rock-salt TiC (Fm-3m), +2% biaxial strain in the (111) plane / PBE / lowest optical phonon at the zone centre (negative if imaginary) 462.0 cm⁻¹
Zn2GaIn3O8 (R-3m, #166) / MACE-MPA-0 (machine-learned potential) / volume 12.6 Å³ per atom
elpasolite (K2NaAlF6) / PBE+D3 / computed band gap 6.90 eV
L12 TaIr3 / PBEsol / lowest optical phonon at the zone centre (negative if imaginary) 129.9 cm⁻¹
Mg4HfTiS8 (P2221) / HSE06 / computed smallest direct gap 2.071 eV
GaN (P63/mmc, #194) / r2SCAN / volume 11.2 Å³ per atom [observed: GaN (P63mc): volume 11.52 Å³/atom (diffraction)]
AuInS2 (P3m1) / AM05 / volume 25.3 Å³ per atom
Zn2SnGeO6 (R3, #146), +3% biaxial strain in the (0001) plane / PBE / lattice constant a 5.372 Å / lattice constant c 13.43 Å / density 6.205 g/cm³ / mean distance to the nearest neighbour 1.994 Å / shortest distance from O to its first shell of neighbours 1.938 Å / longest distance from O to its first shell of neighbours 2.394 Å
In6GaAlN8 (Pm, #6), at 9 GPa / GFN1-xTB (tight binding) / volume 14.7 Å³ per atom
Zr4Se5S3 (Cm, #8) / GFN1-xTB (tight binding) / volume 22.8 Å³ per atom
spinel Sn3N4 (Fd-3m, #227) / PBEsol / volume 13.2 Å³ per atom
CsPb2Cl5 (I4/mcm) / PET-OMat-S (machine-learned potential) / volume 32.8 Å³ per atom [observed: volume 30.19 Å³/atom (223 K, diffraction)]